How well do first-principles methods describe Y2MgSe4 (Fd-3m)?

### Lattice constant a
| source | value | notes |
|---|---|---|
| measured | 11.57 Å | spinel |
| measured | 11.571 Å | powder XRD |
| PBEsol | 11.54 Å | calculated |
| PBE | 11.67 Å | calculated |